Task: estimate the DFT (PBEsol) result for CaMg2As2 in P-3m1.
Answer: volume 23 Å³/atom
When it is measured, the volume is 23.26 Å³/atom (diffraction).